| crystal | symmetry | case | method | remark | result | experimental value |
|---|---|---|---|---|---|---|
| SnSe2 | P63/mmc | - | r2SCAN+rVV10 | - | volume 24.7 Å³/atom | SnSe2 (P-3m1): volume 25.74 Å³/atom (diffraction) |
| AgCuAu2Sn2 | Immm | -1% uniaxial strain along [100] | r2SCAN meta-GGA | - | calculated band gap 0.00 eV | - |
| CoAgAl5 | R3m | - | EAM (force field) | doubtful: it relaxed to a cell whose proportions differ from the given one's by over 8% | volume 15.8 Å³/atom | - |
| PtAg5 | P-62m | - | DFT (PBEsol) | - | calculated band gap 0.00 eV | - |